Computed values

| crystal | symmetry | system | functional | remark | calculated band gap [eV] | experiment |
|---|---|---|---|---|---|---|
| Al | Fm-3m | (001) surface, 14.1 Å film | LDA | - | 0.00 | bulk Al (Fm-3m): band gap = 0 eV (a metal, no gap) |
| trigonal SnGe$_{2}$SeTe$_{2}$ | P3m1 | - | HSE06@PBE | - | 0.25 | - |
| α-CdO4S | - | - | HSE06@PBE | - | 5.22 | - |
| cubic Hg$_{4}$TeSe$_{3}$ | P$\bar{4}$3m | - | HSE06 | - | 0.00 | - |
| triclinic Mg$_{2}$SiGeO$_{6}$ | P1 | - | PBEsol+D3(BJ) | - | 0.55 | - |
| (100)-oriented monoclinic SnGeSiN$_{4}$ surface | P2$_{1}$/m | 14.2 Å thin film | PBEsol | doubtful: the gap is so narrow that the bands may be crossed or inverted | 0.10 | - |
| (100)-oriented bct Sn surface | I4/mmm | 6.0 Å thin film | PBEsol | - | 0.00 | bulk Sn (α (gray tin), Fd-3m): band gap = 0.0 eV (zero-gap) |
| trigonal TiCr$_{3}$Fe$_{4}$S$_{8}$ | P$\bar{3}$m1 | - | RPBE | not the ground state; doubtful | 0.00 | - |
| trigonal Cs$_{2}$MgCdBr$_{6}$ | P$\bar{3}$m1 | - | PBEsol | - | 3.24 | - |
| (001)-oriented monoclinic YNbO$_{4}$ surface | P2/c | 10.6 Å thin film | HSE06@PBE | - | 5.48 | bulk YNbO4 (monoclinic fergusonite, C2/c): band gap = 4.55 eV (powder, UV-vis diffuse reflectance) |
| tetragonal AlIn$_{2}$GaN$_{4}$ | P$\bar{4}$2m | - | r2SCAN+D3(BJ) | - | 1.21 | - |
| ZrTiO$_{4}$ | - | (100) surface slab, thickness ~10 Å, Se replacing the outermost O atoms | PW91 | - | 2.13 | - |
| monoclinic Ga$_{5}$PN$_{3}$As | Cm | - | PBE | - | 0.00 | - |
| trigonal Al$_{2}$InB$_{3}$N$_{6}$ | P31m | - | HSE06@PBE | - | 4.46 | - |
| (0001)-oriented alpha-B surface | - | 4.2 Å thin film | PBE | - | 0.00 | bulk B (phase not stated): band gap = 1.55 eV (298 K) |
| WS2 | P63/mmc | sheet, 3 layers | LDA | - | 0.92 | WS2 (2H monolayer, P63/mmc): optical gap = 2.02 eV (monolayer, film, 80 K, photoluminescence) |
| monoclinic Cu2GeS3 | Cc | - | HSE06 | - | 1.13 | band gap = 1.59 eV (exciton photoluminescence) |
| Bi2Te2Se | R-3m | sheet, 1 layer | HSE06@PBE | - | 1.38 | Bi2Te2Se (R-3m): band gap = 0.3 eV (n-type) |
| monoclinic InAl$_{2}$GaSe$_{6}$ | Cm | atomically thin sheet, 1-layer slab | HSE06@PBE | - | 1.04 | - |
| 1T-TaS$_{2}$ | P$\bar{3}$m1 | atomically thin sheet, 2L | LDA (VWN) | - | 0.00 | - |
| (11$\bar{2}$0)-oriented rhombohedral GeTe surface | - | 8.3 Å thin film | HSE06@PBE | - | 0.87 | bulk GeTe (R3m): optical gap = 0.5 eV |
| Pb2O3 | P21/c | - | r²SCAN | - | 1.23 | - |
| (11$\bar{2}$0)-oriented trigonal MgZnSe$_{2}$ surface | P3m1 | 4.1 Å thin film | HSE06@PBE | - | 3.87 | - |
| (100)-oriented orthorhombic CoNi$_{2}$Si$_{6}$ surface | Immm | 5.7 Å thin film | r²SCAN | - | 0.00 | - |